Calculated properties

* monoclinic BaCuB<sub>2</sub>O<sub>5</sub> (C2, No. 5): PBEsol lattice constant a 6.411 Å, lattice constant b 9.111 Å, lattice constant c 4.029 Å, cell angle β 96.61 degrees [expt.: a = 6.485, b = 9.165, c = 3.971 Å (on the paper's own axes)]
* B31 NiSi: revPBE+D3 elastic constant C33 242 GPa, elastic constant C44 128 GPa, elastic constant C66 153 GPa
* hexagonal V-Co compound VCo<sub>3</sub> (P6<sub>3</sub>/mmc, No. 194): r2SCAN0 net moment 0.5 μB per atom
* Nb2SnC MAX phase (P63/mmc): r²SCAN elastic constant C66 78.6 GPa
* hcp Tm (P6<sub>3</sub>/mmc, No. 194): optB88-vdW longitudinal speed of sound 3.07 km/s, transverse speed of sound 1.81 km/s, Debye temperature 193 K [expt.: longitudinal speed of sound = 3.02 km/s, transverse speed of sound = 1.77 km/s, Debye temperature = 200 K (low-temperature limit)]
* dolerophanite (Cu<sub>2</sub>O(SO<sub>4</sub>)): r²SCAN volume 12 Å³ per atom [expt.: volume = 11.94 Å³/atom (diffraction)]
* orthorhombic CsNbB<sub>2</sub>O<sub>6</sub> (Pmn2<sub>1</sub>, No. 31): r²SCAN lattice constant a 7.579 Å, lattice constant b 3.996 Å, lattice constant c 9.766 Å [expt.: a = 7.527, b = 3.988, c = 9.717 Å (diffraction, on the paper's own axes)]
* KAg2PS4 (I-42m), on the r2SCAN structure: HSE06 calculated band gap 2.3 eV [expt.: band gap = 2.92 eV (powder, optical absorption edge)]